First-principles data

crystal & space group & case & theory & remark & result & observed \\
\hline
LiCaPaF8 & Pmmm & - & DFT-HSE06 & - & calculated minimum direct energy gap 6.47 eV & - \\
rock-salt TiN & Fm-3m & - & DFT-r2SCAN & - & rigidity modulus 202 GPa; modulus of elasticity 495 GPa & shear modulus 173 GPa (Brillouin scattering), Young's modulus 450 GPa (298 K) \\
cobalt digermanide & I4/mcm & - & PBEsol+DMFT at 600 K with a fixed double counting, paramagnetic & - & Eg (DMFT, paramagnetic) 0.0 eV; DMFT mass enhancement 1.27; DMFT-calculated electronic heat capacity coefficient per f.u. 4.1 mJ/(mol K²); largest single-axis instantaneous local moment from dynamical mean-field theory 1.38 Bohr magnetons; largest screened local moment along one axis from paramagnetic DMFT 0.12 Bohr magnetons & CoGe2 (phase not stated): band gap 0 eV (metallic, no gap) \\
LiBH3 & P21/c & (001) surface & r2SCAN+rVV10 & - & γ_surf 0.35 J/m² & - \\
(110) GaPtTi6 surface & Pm-3 & - & DFT-r2SCAN & - & WF 3.34 eV & - \\
BaCd2P2O8 & R-3 & - & derived from AFQMC on cohesion (with the RPA's size correction) & - & correlation part of the cohesive energy 1.89 eV per atom & - \\
(210) L21 FeCo2Si surface & - & - & DFT-r2SCAN & - & WF 4.45 eV & - \\
Be2Fe3Nb3B & P-62m & - & DFT-r2SCAN & - & net spin moment 0.00 μ_B/atom & - \\
half-Heusler MgLiP & - & - & DFT-r2SCAN & - & ΔE (ZrBeSi-type phase − this phase) 191 meV per atom & - \\
Ag3AsSe4 & Pmn21 & - & DFT-r2SCAN & - & ρ 5.86 g/cm^3; formation energy with respect to competing phases 25 meV per atom; cohesive energy per atom 2.81 eV per atom & - \\
(110) silica surface & Cm & - & DFT-r2SCAN & may be polar & γ_surf 1.13 J/m² & SiO2 (phase not stated): mean surface energy 0.287 J/m² (surface free energy in vacuo) \\
cubic pyrochlore scandium pyrogermanate & - & - & DFT-r2SCAN & - & ΔEf -2.77 eV per atom & - \\
ordered Hf0.5Ti0.5O2 & P-1 & - & r2SCAN+U & - & ΔEf -3.58 eV per atom & HfTiO4 (orthorhombic alpha-PbO2 type, disordered, Pbcn): formation enthalpy -2034 kJ/mol (powder, 298 K, oxide-melt solution calorimetry with tabulated oxide enthalpies) \\
ordered TlTe0.5S1.5 & Pnma & - & DFT-HSE06 & - & calculated Eg 1.71 eV & smallest direct gap 1.61 eV (UV/Vis/NIR absorption) \\
ordered BeSe0.5S0.5 & R3m & - & the RPA on formation and cohesion (on r2SCAN's orbitals) & - & RPA cohesive energy 4.04 eV per atom; random-phase-approximation (RPA) formation energy -1.16 eV per atom & - \\
CrTi4C4 & I4/m & - & PBEsol+DMFT at 600 K with a fixed double counting & - & DMFT magnetic-ion character of the band-edge states (lesser of the two edge values, 0 if there is no gap or a broad band defines it) 0.00 % & - \\
Sn3ZnCa2 & P63/mmc & - & DFT-r2SCAN & - & V/N 27.6 Å^3/atom & - \\
Na2OsO4 & P-62m & - & DFT-HSE06 & - & calculated Eg 1.77 eV & - \\
MgI2·2H2O & C2/m & - & r2SCAN+rVV10 & - & ΔEf -1.18 eV per atom & - \\
Pd3NaH2 & Cmmm & - & DFT-r2SCAN & - & ρ 8.36 g/cm^3; formation energy with respect to competing phases 17 meV per atom; cohesive energy per atom 3.20 eV per atom; total density of states (TDOS) at EF 0.24 per eV per atom & - \\
potassium hexafluorohafnate & Fm-3m & - & DFT-HSE06 & - & calculated minimum direct energy gap 9.32 eV & - \\
InMoZr2 & Fm-3m & - & DFT-r2SCAN & - & net spin moment 0.00 μ_B/atom & - \\
(100) Bi2AgAc surface & P4/nmm & - & r2SCAN+rVV10 & - & γ_surf 0.90 J/m² & - \\
La2PbBr2 & P-3m1 & - & r2SCAN+rVV10 & - & ΔEf -1.61 eV per atom & - \\